According to r2SCAN+D3(BJ), YOI in P4/nmm has a theoretical energy gap of 3.89 eV.
According to DFT-PBEsol, Ba2Ga3Ge in Imm2 has a density of 5.624 g cm⁻³, a mean nearest-neighbour (NN) spacing of 2.835 angstrom, an a-axis lattice constant of 4.357 angstrom, a b-axis lattice constant of 10.02 angstrom, a c of 7.527 angstrom and a mean Ga-site bond distance (CN = 3) of 2.504 angstrom.
According to DFT-PBEsol, Ti4NbW3Cu4 in Amm2, no. 38 has a density of states N(E) averaged over approximately EF ± 0.4 eV of 0.667 states/eV per atom and a relative energy E_rel (reference: I4mm ordering) of 2.109 meV per atom.
At the PET-OMat-S (machine-learned potential) level, HfTiIr2Co2Ga2 in P-4m2 shows a lowest ω_opt(Γ) (< 0 if imaginary) of 93.05 cm⁻¹.
According to DD-r2SCANH, C5H9NO3S in P1, no. 1 (under 3 GPa pressure) has a theoretical energy gap of 7.20 eV.
According to PET-OMat-S (machine-learned potential), V5Ge3 in P63/mcm, no. 193 (under uniaxial strain of +2% in the [1-100] direction) (remark: doubtful: this method may have relaxed the cell to another structure than the given one) has a V/N of 14.1 Å^3/atom. When unstrained V5Ge3 (P63/mcm) is measured, the volume is 14.23 Å³/atom (diffraction).
According to PET-MAD-S 1.6 (machine-learned potential), Tl2AgSb in Amm2, no. 38 (remark: without LO-TO splitting) has a top zone-centre optical mode of 168 cm⁻¹.
According to optPBE-vdW, Ga2B5N6P in R3m, no. 160 ((0001) in-plane biaxial strain of +2%, no out-of-plane cell relaxation) has a theoretical energy gap of 0.30 eV.
At the EV93 level, Pb3In2O5Se in P4/mmm, no. 123 (in the unit cell of Ba3In2O5Se) shows a hole effective mass mh* harmonically averaged over directions of 0.524 m₀.
At the DFT-HSE06 level, IrCo5Ni in Cmcm (remark: doubtful: it includes the strain energy of another functional's geometry) shows a relative energy E_rel (reference: I4mm ordering) of -24.80 meV per atom.
According to RS-DDH, Bi2InS4I in C2/m, no. 12 has a theoretical energy gap of 2.11 eV.
At the rev-vdW-DF2 level, TiNbSe in P4/nmm, no. 129 shows a formation energy from the elements of -0.77 eV per atom.